Crystal & Symmetry & Case & experiment & Functional & Remark & Result \\
\hline
MnH2O2 & P-3m1 & on the lattice of MgH2O2 & unstrained MnH2O2 (P-3m1): ordered moment = 4.95 μB (powder, for Mn, low-temperature magnetic structure determination) & HSE06 & - & maximum local spin moment 4.226 Bohr magnetons \\
FeCuC$_{2}$O$_{6}$ & R-3, rhombohedral & under biaxial strain of -2.25% in the (0001) plane & - & B3LYP & - & maximum local spin moment 3.934 Bohr magnetons \\
WNi$_{2}$CoO$_{6}$ & R3, rhombohedral & at 2 gigapascals & - & HSE03 & - & maximum local spin moment 2.659 Bohr magnetons \\
Gd2Rh15Ga2C3 & R-3m & - & - & PBE+U & - & maximum local spin moment 6.880 Bohr magnetons \\
V$_{4}$TiPb$_{5}$O$_{15}$ & Cmm2, orthorhombic & - & - & r2SCAN & - & maximum local spin moment 1.000 Bohr magnetons \\
NiBr$_{2}$ & - & two-dimensional structure, in-plane uniaxial ε = -2%, ⊥ shortest lattice translation & - & PBEsol & - & maximum local spin moment 1.331 Bohr magnetons; E(ε) − E(0) 2.495 meV/atom; uniaxial stress (tension positive) -1.005 N/m \\
MnTl$_{2}$O$_{3}$ & Pnma, orthorhombic & - & - & r2SCAN & - & maximum local spin moment 3.010 Bohr magnetons \\
NiPtC & Fdd2, orthorhombic & - & - & PBE & - & maximum local spin moment 0.000 Bohr magnetons \\
VOCl & - & two-dimensional structure, under an in-plane biaxial strain of +1% & - & HSE06 & - & maximum local spin moment 1.882 Bohr magnetons \\
VWF$_{6}$Cl$_{2}$ & Fm-3m, cubic & - & - & LAK & - & maximum local spin moment 2.657 Bohr magnetons \\
HfTiNb2O8 & I-42m & - & - & LDA & - & maximum local spin moment 0.165 Bohr magnetons \\
V$_{2}$TiHfO$_{8}$ & Cm, monoclinic & - & - & LDA+U & - & maximum local spin moment 1.003 Bohr magnetons \\
Al$_{3}$Gd$_{2}$Ge$_{4}$ & Cmce, orthorhombic & - & - & PBE+U & - & maximum local spin moment 6.930 Bohr magnetons \\
Cr$_{2}$MgO$_{4}$ & Cmc2$_{1}$, orthorhombic & -0.5% [001] uniaxial strain & unstrained Cr2MgO4 (I41/amd): ordered moment = 1.94 μB (for Cr, neutron diffraction) & PBE & - & maximum local spin moment 2.285 Bohr magnetons; E(ε) − E(0) 0.222 meV/atom; uniaxial stress (tension positive) -1.382 GPa \\
MnCdSe$_{2}$ & Pm, monoclinic & under biaxial strain of +2% in the (100) plane & - & mBJ & - & maximum local spin moment 4.265 Bohr magnetons \\
Co$_{4}$WNb & F-43m, cubic & - & - & AM05 & doubtful & maximum local spin moment 0.001 Bohr magnetons \\